First-principles data

Within HSE06, BiO₂ (#15) (+3% axial strain in the [001] direction) is found to have a calculated smallest direct gap of 2.296 eV, a strain energy E_s of 4.571 meV/atom and a uniaxial normal stress (compression negative) of 3.942 GPa. Measurements on unstrained BiO2 (C2/c) find an optical gap of 2.0 eV (at an unstated temperature).
InIrZrMg (#216) was studied in PBEsol, where its cell volume per atom equals 17.6 Å3/atom.
Ga₃Fe (#136) was studied in HSE06, where its formation enthalpy equals 0.05 eV atom⁻¹. Measurements on it find a formation enthalpy of -99.2 kJ/mol, or -0.257 eV/atom (powder, 298 K, direct synthesis calorimetry).
Ti₂N (#164) (shear strain of +2.4% between the [112̄0] and [11̄00] directions) was studied in r²SCAN+rVV10, where its DOS near E_F (about ±0.2 eV) equals 0.935 states/eV per atom, its mean magnitude of the group velocity on the Fermi surface equals 2.366 10⁵ m/s, its strain energy E_s equals 3.487 meV/atom and its shear stress component equals 3.851 GPa.
Within GAM, AlIn₃As₂Sb₂ (#156) is found to have a formation enthalpy of 0.07 eV atom⁻¹.
Cu2SnGeO6 (Pmm2) was studied in PBEsol+SOC (remark: not the ground state), where its DOS near E_F (about ±0.2 eV) equals 0.298 states/eV per atom, its largest local magnetic moment (spin contribution) equals 0.504 Bohr magnetons and its highest atom-resolved orbital moment m_L in absolute value equals 0.046 Bohr magnetons.
Within r2SCAN, Al₃Pd₃Ag (#44) is found to have an average distance d_avg from Pd to the 12 nearest atoms of 2.790 angstrom.
ZnMo₄SiC₂ (#187) was studied in SOGGA11, where its formation enthalpy equals -0.22 eV atom⁻¹.
Na₂KAs (#225) was studied in PBEsol, where its electron effective mass equals 0.07 m_0.
Bi₂HfBa (#166) was studied in rev-vdW-DF2 (remark: without LO-TO splitting), where its maximum zone-center phonon frequency (no LO-TO splitting) equals 118 1/cm.
Within PBEsol, Zn₂CdCaTe₄ (#160) is found to have a calculated smallest direct gap of 0.784 eV.
Within rMGGAC, Li₂SOH₂ (#31) is found to have a calculated smallest direct gap of 4.081 eV.